First-principles data

formula, space group, method, cell volume per atom [Å^3/atom], measured
monoclinic HgCs2Br4, P2_1/c, r2SCAN+rVV10, 39.2, "volume = 40.00 Å³/atom (213 K, diffraction)"